Computed values

| Formula | Symmetry | System | Theory | Remark | Result | measured |
|---|---|---|---|---|---|---|
| Sr$_{7}$Ge$_{6}$ | #62 | - | r2SCAN meta-GGA | metallic, and in good metals electrons carry most of the heat | Pugh's ratio B/G 1.42; P-wave velocity V$_{P}$ 4.02 km s⁻¹; shear wave velocity 2.42 km s⁻¹; average sound velocity 2.68 km s⁻¹; Debye temperature (Θ$_{D}$) 256 K; minimum lattice thermal conductivity 0.51 W/m·K | - |
| Tl$_{3}$NpTe$_{4}$ | #65 | - | r2SCAN+rVV10 | - | volume 34.3 Å^3/atom | - |
| RhSe | #160 | - | r2SCAN meta-GGA | - | ε′(633 nm) 5.5; imaginary relative permittivity (2nk) at 633 nm 17 | - |
| Y$_{3}$Pd$_{12}$Sb | #123 | - | r2SCAN meta-GGA | - | formation energy per atom -0.76 eV per atom | - |
| B2 VRu | #221 | - | r2SCAN meta-GGA | - | local magnetic moment on V 0.93 Bohr magnetons; local magnetic moment on Ru -0.21 Bohr magnetons | - |
| monoclinic IrHfSr2O6 | C2/m | - | r2SCAN meta-GGA | - | local magnetic moment on Ir 0.45 Bohr magnetons | - |
| MgInF$_{6}$ | #225 | - | r2SCAN meta-GGA | - | σ$_{abs}$/V for a small spherical nanoparticle in water at λ = 400–700 nm 0.24 μm²/μm³; σ$_{abs}$/V for a small spherical nanoparticle in water at λ = 700–1350 nm 6.7 μm²/μm³ | - |
| langasite-type strontium tantalum gallium silicate | - | - | r2SCAN meta-GGA | - | shortest Si–O bond length 1.60 Å; shortest Ga–O bond length 1.83 Å; shortest Ta–O bond length 1.98 Å; shortest Sr–O bond length 2.51 Å | - |
| MgPd$_{6}$Al$_{8}$ | #148 | - | r2SCAN meta-GGA | - | V$_{zz}$ at the Mg nucleus 2.68 ×10²¹ V/m²; η$_{Q}$(Mg) 0.00; Mg quadrupolar coupling magnitude 12.9 MHz; highest Mg NQR frequency 3.87 MHz; V$_{zz}$ at the Pd nucleus -3.23 ×10²¹ V/m²; η$_{Q}$(Pd) 0.13 | - |
| Y$_{2}$CoO$_{5}$ | #62 | - | r2SCAN+U | - | volume 13.1 Å^3/atom | - |
| Pb$_{2}$MgSnCl$_{8}$ | #10 | - | HSE06 hybrid DFT | - | calculated direct band gap 3.94 eV; calculated E$_{g}$^SOC 3.23 eV; calculated lowest direct bandgap including spin-orbit interaction 3.50 eV | - |
| CaMgAl | Pmmn | - | r2SCAN meta-GGA | - | worst-axis ρ$_{0λ}$ 84.0 ×10⁻¹⁶ Ω m² | - |
| CsNaSiF$_{6}$ | #149 | - | r2SCAN meta-GGA | - | electron band mass 0.62 m_e | - |
| Sr$_{2}$CuRuO$_{6}$ | #12 | - | HSE06 hybrid DFT | - | calculated direct band gap 1.42 eV | - |
| Rb4CePu3S8 | R-3m | - | r2SCAN+rVV10 | - | valence-band separation E$_{v1}$ − E$_{v2}$ within the VBM spin channel 0.49 eV; absolute VBM↑–VBM↓ separation 2.18 eV | - |
| MnSn$_{2}$SbSe$_{5}$ | #36 | - | r2SCAN+rVV10 | - | Bader partial charge averaged over Mn sites 1.13 e; Bader partial charge averaged over Sn sites 0.93 e; Bader partial charge averaged over Sb sites 1.02 e; Bader partial charge averaged over Se sites -0.80 e | - |
| Li3Pu2TiS6 | C2/m | - | r2SCAN meta-GGA | - | Bader partial charge averaged over Li sites 0.91 e; Bader partial charge averaged over Pu sites 1.78 e; Bader partial charge averaged over Ti sites 1.73 e; Bader partial charge averaged over S sites -1.34 e | - |
| VMnIrZn | #216 | - | r2SCAN meta-GGA | - | plasma energy 5.21 eV; rms electron group velocity at E$_{F}$ 4.58 ×10⁵ m/s; bulk resistivity × electron mean free path 8.57 ×10⁻¹⁶ Ω m²; spin polarization P of the electric current 4 % | - |
| CaSc$_{4}$Ag$_{5}$ | #123 | - | r2SCAN meta-GGA | - | width of the hyperbolic frequency range 0.00 eV; avg. Im ε$_{inter}$ for λ from 800 to 2500 nm 19 | - |
| CoAuSb$_{2}$ | #164 | 121Sb Mössbauer resonance | r2SCAN meta-GGA | - | Sb Mössbauer isomer shift with respect to InSb -0.35 mm/s; eQV_zz(Sb) -4.29 mm/s; V$_{zz}$ at the Sb nucleus 9.78 ×10²¹ V/m²; η$_{Q}$(Sb) 0.00 | - |
| Ti$_{4}$ZnC$_{3}$ | #194 | - | r2SCAN meta-GGA | - | N(E$_{F}$) 0.25 per eV per atom | - |
| RaCeAs2 | R-3m | - | r2SCAN+rVV10 shifted to the HSE06 gap | - | long-wavelength limit of the optical refractive index n$_{∞}$ 3.57; ε$_{∞}$ 12.8; real part of the complex refractive index at 589 nm 3.10; birefringence Δn at long wavelengths 0.318; birefringence (λ = 589 nm) 0.209; direct absorption onset at α = 1 μm⁻¹ 1.20 eV | - |
| C$_{3}$H$_{3}$Cu$_{3}$I$_{3}$N$_{3}$ | #62 | - | r2SCAN+rVV10 | - | volume 17.2 Å^3/atom | volume 17.74 Å³/atom (150 K, diffraction) |
| YScWO6 | P-31c | - | r2SCAN shifted to the HSE06 gap | - | long-wavelength limit of the optical refractive index n$_{∞}$ 2.10; ε$_{∞}$ 4.40; real part of the complex refractive index at 589 nm 2.16; birefringence Δn at long wavelengths 0.089; birefringence (λ = 589 nm) 0.095; Abbe no. 26 | - |